First-principles data

Q: What does DFT-PBE give for Ga$_4$AsP$_3$ (P$\bar{4}$3m) (uniaxial [110] strain of -2.4%)?
A: The cell volume per atom is 21 Å³ per atom.

When unstrained In2Ge2O7 (C2/m) is measured, the volume is 12.73 Å³/atom (300 K, diffraction).
Q: What does DFT-PBE give for In2Ge2O7 (Fd-3m) (+0.5% biaxial strain in the (110) plane)?
A: The cell volume per atom is 11 Å³ per atom.

Q: What does DFT-PBE give for ZrRuN$_2$ (P4/mmm)?
A: The cell volume per atom is 11 Å³ per atom.

Q: What does rVV10 give for SbBN2 (P-6m2)?
A: The cell volume per atom is 13 Å³ per atom.

Task: estimate the PBE+D3(BJ) result for Hf$_2$ZrS$_3$Se$_3$ (P3m1).
Answer: cell volume per atom 23 Å³ per atom

Q: What does DFT (LDA) give for AlB$_3$P$_4$ (P$\bar{6}$m2)?
A: The cell volume per atom is 18 Å³ per atom.

Q: What does DFT-PBE give for ZrTiSi$_2$O$_8$ (P3)?
A: The cell volume per atom is 20 Å³ per atom.

Experimentally, Cu (Fm-3m) has a volume of 11.81 Å³/atom (diffraction).
Q: What does DFT-PBEsol give for fcc Cu?
A: The cell volume per atom is 11 Å³ per atom.